DFT results

At the DFT (PBEsol) level, NbW in P21/m shows a N(E) within ~0.2 eV of E_F of 0.661 states/eV per atom.
At the AM05 level, the (1 1 1) facet of cubic diamond (C) (slab thickness 18.5 Å, H-passivated) (remark: doubtful: it includes the strain energy of another functional's geometry) shows an excess energy per unit surface area vs. the bulk and free H2 molecules of -0.772 J m-2.
According to revTPSS, the (1 0 0) facet of CuLaOSe in P4/nmm (d_slab = 8.0 Å) has an ionization energy of 3.59 eV.
According to PET-OMat-S (machine-learned potential), C2TaV in P4/mmm has a formation energy per atom of -0.52 eV atom⁻¹.
At the PBE+D3(BJ) level, a sheet of S4TaW in Cm (1-layer-thick film) shows an ionization energy of 5.74 eV.
According to DFT (PBE), the (11-20) facet of PtTe2 in P-3m1 (d_slab = 4.1 Å) has a work function of 4.25 eV. Measurements on PtTe2 (1T, P-3m1) find a work function of 4.65 eV (single crystal, (001) face, ultraviolet photoelectron spectroscopy).
At the DFT (PBE) level, the (0001) surface of MnFe2 in P-3m1 (9.7 Å film) (remark: doubtful) shows a work function of 4.00 eV.
According to PET-MAD-S 1.6 (machine-learned potential), B substituting for Si in Ge7Si in R3 (1 in 4) has an energy of substitution of 0.89 eV.